Computed values

Within DFT (r2SCAN), rhombohedral In3Al2P4Sb [R3m] (under biaxial strain of +4.5% in the (0001) plane) is found to have an E_strained − E_unstrained of 41.41 meV atom⁻¹ and an average in-plane stress (tensile positive) of 5.447 GPa.
Within DFT-PBEsol, tetragonal SrMgLaIn [P4mm] is found to have an elastic stiffness constant C13 of 29.11 GPa, an elastic stiffness constant C33 of 40.83 GPa, an elastic stiffness constant C44 of 28.19 GPa, a Drude plasma energy ħω_p averaged over directions of 2.668 eV, an ab-plane unscreened plasma frequency of 2.642 eV and a Drude plasma energy ħω_p along the c axis of 2.721 eV.
tetragonal BaFe2PAs [I4mm] (under uniaxial strain of -1.5% in the [100] direction) was studied in hybrid DFT (HSE06), where its mean atomic volume equals 18.1 A^3/atom.
cubic V3Cr [Fm-3m] (fixed V3Mo cell) was studied in DFT (r2SCAN) (remark: doubtful), where its near-EF spin polarization equals -36.05 % and its largest atomic spin magnetic moment equals 1.586 μ_B.
trigonal Hf3C2 [P-3m1] was studied in DFT-PBEsol, where its mean atomic volume equals 14.6 A^3/atom.
cubic PtRhSi [F-43m] was studied in hybrid DFT (HSE06) (remark: without LO-TO splitting), where its highest-frequency Γ mode without LO–TO splitting equals 356 cm^-1.
Within evGW@r²SCAN, SnO2 [Pnma] is found to have a theoretical band gap Eg of 3.26 eV. As measured, SnO2 (P42/mnm) has a band gap of 3.6 eV (n-type).
Within r²SCAN+rVV10+SOC, TaTe2 [R3m] is found to have an electronic DOS in a window of about ±0.2 eV centered on the Fermi energy of 0.757 states/eV per atom.
Within r²SCAN+D3(BJ), rhombohedral In4SiGe3O14 [R-3m] is found to have a mean atomic volume of 10.2 A^3/atom.
Within PET-MAD-S 1.6 (machine-learned potential), rhombohedral RbYSeTe [R3m] is found to have a mean atomic volume of 34.0 A^3/atom.
Within DFT (r2SCAN), tetragonal zinc monosulfide [P42/mnm] (remark: without LO-TO splitting) is found to have a highest-frequency Γ mode without LO–TO splitting of 356 cm^-1. As measured, ZnS (F-43m) has a highest zone-centre phonon of 277.5 cm⁻¹ (16 K, Raman scattering).
rhombohedral NaBi2TaO6 [R3] was studied in DFT (LDA) (remark: doubtful), where its hole effective mass (harmonic mean over directions) equals 2.808 mₑ.